Simulation summary

1. AuPt$_7$ (Fm-3m): DFT (PBEsol) (remark: without LO-TO splitting) highest phonon wavenumber at q = 0 (without LO–TO splitting) 200 1/cm
2. Zn$_2$Sn$_2$AsBiSb$_2$ (C2): PET-MAD-S 1.6 (machine-learned potential) (remark: without LO-TO splitting) highest phonon wavenumber at q = 0 (without LO–TO splitting) 226 1/cm
3. Co$_3$SiAl$_2$ (P4/mmm): PET-OMat-S (machine-learned potential) (remark: without LO-TO splitting) highest phonon wavenumber at q = 0 (without LO–TO splitting) 378 1/cm
4. Al$_2$Ge$_4$O$_{11}$ (P-1): r2SCAN+D3(BJ) (remark: without LO-TO splitting) highest phonon wavenumber at q = 0 (without LO–TO splitting) 1060 1/cm
5. Ru2IrNi2Al5 (P4mm): PET-OMat-S (machine-learned potential) (remark: without LO-TO splitting) highest phonon wavenumber at q = 0 (without LO–TO splitting) 406 1/cm
6. Mg$_4$K$_2$Cs$_2$SbAs$_3$ (I4mm), under biaxial strain of -0.75% in the (001) plane: hybrid DFT (HSE06) (remark: without LO-TO splitting) highest phonon wavenumber at q = 0 (without LO–TO splitting) 316 1/cm
7. lanthanum yttrium oxide (P-3m1): DFT (PBEsol) (remark: without LO-TO splitting) highest phonon wavenumber at q = 0 (without LO–TO splitting) 544 1/cm
8. Ba3Fe2PbO9 (P-3m1): DFT (r2SCAN) (remark: not the ground state; without LO-TO splitting) highest phonon wavenumber at q = 0 (without LO–TO splitting) 631 1/cm
9. Mn$_2$V$_3$TaTi$_4$ (Amm2), uniaxial strain ∥ [100]: +2%: DFT (r2SCAN) (remark: without LO-TO splitting) highest phonon wavenumber at q = 0 (without LO–TO splitting) 318 1/cm
10. Te (P3121): DFT-LDA (remark: without LO-TO splitting) highest phonon wavenumber at q = 0 (without LO–TO splitting) 124 1/cm; vs measured: highest zone-centre phonon = 141 cm⁻¹ (Raman at room temperature)
11. AlGe$_2$Sb (I-42d), under biaxial strain of +0.8% in the (001) plane: hybrid DFT (HSE06) (remark: without LO-TO splitting) highest phonon wavenumber at q = 0 (without LO–TO splitting) 366 1/cm
12. ZnRb$_2$GeSe$_4$ (I-42m), under biaxial strain of -1% in the (100) plane: DFT (PBEsol) (remark: without LO-TO splitting) highest phonon wavenumber at q = 0 (without LO–TO splitting) 280 1/cm
13. Cd$_2$SnTl$_2$Te$_4$ (C2/m): DFT (r2SCAN) (remark: without LO-TO splitting) highest phonon wavenumber at q = 0 (without LO–TO splitting) 150 1/cm
14. PdV$_2$ (P4/nmm), at 4 GPa: DFT (PBEsol) (remark: without LO-TO splitting) highest phonon wavenumber at q = 0 (without LO–TO splitting) 340 1/cm
15. ZnZr$_2$C (P6$_3$/mmc): SevenNet-0 (machine-learned potential) (remark: without LO-TO splitting) highest phonon wavenumber at q = 0 (without LO–TO splitting) 498 1/cm
16. AlIrW$_6$ (Pm-3): DFT (PBEsol) (remark: without LO-TO splitting) highest phonon wavenumber at q = 0 (without LO–TO splitting) 339 1/cm